Computed values

[r²SCAN] ZnIn2Se4 [I-4]: V/N = 27.5 Å3/atom; vs experimental value: volume = 26.60 Å³/atom (diffraction)
[DD-r²SCANH with spin-orbit coupling] Ag2SiO3 [P212121]: calculated band gap = 2.83 eV
[r²SCAN] Ti4V3 [P21/m]: V/N = 16.2 Å3/atom
[r²SCAN] CsCl-type ScPt(110): specific surface energy = 1.27 J/m2
[r²SCAN] SrRhAs2 [Cmcm]: net spin moment = 0.00 Bohr magnetons per atom
[r²SCAN+D4] Ge2S3 [C2]: E_f = -0.31 eV/atom
[DD-r²SCANH with spin-orbit coupling] CuScSeS [P3m1]: calculated band gap = 1.50 eV
[r²SCAN, from the optical spectrum] ScGe2 [Cmmm]: plasma frequency of the Drude term = 4.05 eV
[r²SCAN] Sc6TeSe2 [P21/c]: phonon-limited resistivity at 300 K along the most conductive direction (r2SCAN) = 154.58 μΩ-cm
[HSE] Na3Cu2FeO6 [C2/m]: mean free path above which phonons carry half of the heat at 300 K (Boltzmann transport, HSE06) = 25.6 nm, fraction of the scattering of heat-carrying phonons arising from four-phonon (4ph) processes in an HSE06 Boltzmann transport calculation at 300 K = 5.9 %, fraction of bulk lattice thermal conductivity retained at a grain size of 50 nm at 300 K (HSE06) = 61.8 %
[r²SCAN+rVV10] K3Ta7O19 [P63/m]: calculated band gap = 3.26 eV
[r²SCAN+rVV10] Ni8Ru [I4/mmm]: incompressibility = 229 GPa
[r²SCAN+rVV10] Hg8Bi [P-1]: width of the hyperbolic energy window = 0.00 eV, chroma in the L*a*b* color space = 4, lightness L* = 86, a* (CIE 1976 L*a*b*) = 3, b* (yellowness/blueness) = 2, smallest principal plasma frequency ħω_p = 5.60 eV
[r²SCAN] PdAl [P213]: spin polarization of the current (negative for minority spin) = 0.00 %, ħω_p (minimum over directions) = 4.18 eV, highest Drude plasma frequency along any direction = 4.18 eV, product of bulk resistivity and electron mean free path = 18.5 10⁻¹⁶ Ω m², product of bulk resistivity and mean free path along the most favourable axis = 18.5 10⁻¹⁶ Ω m², product of bulk resistivity and mean free path along the least favourable axis = 18.5 10⁻¹⁶ Ω m²
[r²SCAN] LiNd2S3 [Immm]: smallest principal plasma frequency ħω_p = 3.04 eV, ratio of the two largest principal plasma energies (smaller/larger) = 0.87, planar-surface α_s = 62 %, visible light transmittance of a film 10 nm thick = 87 %, LSPR quality factor −ε′/ε″ (λ = 633 nm) = 0.00, optical reflectance for 633 nm light = 8 %
[Boltzmann equation in r²SCAN, with N's mass set to 4] wurtsalt ZnZrN2 [P3m1], temperature: 300, mass of: N, mass: 4.0: wave-like tunneling fraction of the lattice thermal conductivity at 300 K from the Boltzmann transport equation in r2SCAN with the mass of one element altered = 1.98 %, four-phonon contribution to the total scattering rate of heat-carrying phonons at 300 K with one element's mass modified (BTE, r2SCAN) = 8.9 %, phonon MFP at 50% κ_L accumulation at 300 K from the r2SCAN BTE with the atomic mass of one element modified = 24.1 nm, a-axis lattice thermal conductivity κ_lat at 300 K with mass substitution on one element (r2SCAN, phonon BTE) = 10.47 W m-1 K-1, r2SCAN lattice thermal conductivity κ_lat in the b direction at 300 K from the Boltzmann transport equation with one element's mass altered = 10.47 W m-1 K-1, lattice thermal conductivity along the c axis at 300 K (BTE, r2SCAN, one element's mass modified) = 8.69 W m-1 K-1
[strained cells' stresses (r²SCAN)] In6MoO12 [R-3]: longitudinal elastic modulus (AMSET input) = 262 GPa
[r²SCAN] filled skutterudite LaFe4Sb12(111): specific surface energy = 0.91 J/m2
[r²SCAN+rVV10, from the Fermi surface] CaAg6Ge2 [P4/mmm]: ⟨ħω_p⟩ = 5.53 eV
[r²SCAN] Th2Ta3Si4 [P21/c]: net spin moment = 0.00 Bohr magnetons per atom
[vdW-DF-cx] Ca7Tl2AlO2 [Cmmm]: V/N = 22.8 Å3/atom
[HSE] ordered Mg0.5Cd0.5O [R-3m]: valence band complexity factor N_v*K* from HSE06 = 21.1, smallest principal hole effective mass (HSE06) = 0.72 m0, maximum effective mass of holes over all directions with the HSE06 hybrid functional = 1.97 m0, smallest HSE06-calculated vertical energy distance from the hole band to the next band near the VB edge = 0.00 eV, assured HSE06 complexity factor for holes = 5.6, assured hole density-of-states effective mass (HSE06) = 5.06 m0
[r²SCANh] CdInAlSe4 [I-4] (remark: without LO-TO splitting): highest-frequency Γ mode without LO–TO splitting = 369 1/cm
[r²SCAN] La2NF [R-3m]: shear elastic modulus = 48 GPa, Young's modulus E = 123 GPa